Computed values

Ca3ZrOsO7 in I4mm, tetragonal by PBEsol -> volume 13.0 Å³/atom
YAlO3 in R-3c, rhombohedral by SevenNet-0 (machine-learned potential) -> volume 10.4 Å³/atom; vs experiment: YAlO3 (P63/mmc): volume 12.34 Å³/atom (diffraction)
MgCdCo2O4 in Pm, monoclinic by r²SCAN (remark: not the ground state) -> volume 12.8 Å³/atom
CuMnRh2F12 in P-1 by PET-OMat-S (machine-learned potential) (remark: not the ground state) -> volume 13.0 Å³/atom
BaSr3Al2Nb2O12 in I4mm, tetragonal by PBEsol -> volume 12.1 Å³/atom
HfPdTi in Pnma, at 10 GPa by PBE -> volume 17.3 Å³/atom
vacancy-ordered double perovskite Cs2PtI6 by r²SCAN+rVV10 -> volume 40.7 Å³/atom; vs experiment: volume 38.59 Å³/atom (diffraction)
CoFe in Cmmm, orthorhombic, at 4 GPa by EAM (force field) -> volume 11.1 Å³/atom; vs experiment: CoFe (Pm-3m) at ambient pressure: volume 11.66 Å³/atom (diffraction)
TiCu2Al in P4mm, tetragonal by r²SCAN -> volume 13.6 Å³/atom; vs experiment: TiCu2Al (Fm-3m): volume 13.66 Å³/atom (diffraction)
KAlSTe in Pmm2 by MACE-MPA-0 (machine-learned potential) -> volume 32.6 Å³/atom
Al5P4As in I-4, tetragonal, -2% biaxial strain in the (001) plane by PBEsol -> volume 20.5 Å³/atom
ZrWTe8 in P422 by PET-OMat-S (machine-learned potential) -> volume 30.4 Å³/atom
Mg2LaNi9 in R-3m, rhombohedral, -1% biaxial strain in the (0001) plane by PBEsol -> volume 13.0 Å³/atom
PtNi3 in Pmmm, orthorhombic by WC -> volume 11.8 Å³/atom
zincblende GaN by PBE -> volume 11.8 Å³/atom; vs experiment: GaN (P63mc): volume 11.52 Å³/atom (diffraction)
Mg3CdO4 in Pm-3m, cubic by BLYP -> volume 11.4 Å³/atom
Ag2Nb3S6Te in Amm2, orthorhombic by WC -> volume 19.0 Å³/atom
LuS in F-43m, cubic by PBE+D3 -> volume 26.0 Å³/atom; vs experiment: LuS (Fm-3m): volume 19.21 Å³/atom (diffraction)
HgTe in F-43m, +0.8% uniaxial strain along [001] by MACE-MPA-0+D3(BJ) (machine-learned potential) -> volume 35.5 Å³/atom; vs experiment: unstrained HgTe (F-43m): volume 34.01 Å³/atom (diffraction)
CaF2 in Pmc2_1, orthorhombic by PBE+D3(BJ) -> volume 14.1 Å³/atom; vs experiment: CaF2 (Fm-3m): volume 13.59 Å³/atom (diffraction)
InSb in Immm, orthorhombic by PBE -> volume 28.5 Å³/atom; vs experiment: InSb (F-43m): volume 34.12 Å³/atom (diffraction)
ZrSiC2 in P6_3mc, hexagonal by r²SCAN -> volume 13.3 Å³/atom
alpha-quartz SiO2 in P3221, +0.8% biaxial strain in the (0001) plane by PET-OMat-S (machine-learned potential) -> volume 13.5 Å³/atom; vs experiment: unstrained SiO2 (P3221): volume 12.56 Å³/atom (diffraction)
Ge3SSe2 in I4/mmm, tetragonal by PBEsol -> volume 20.7 Å³/atom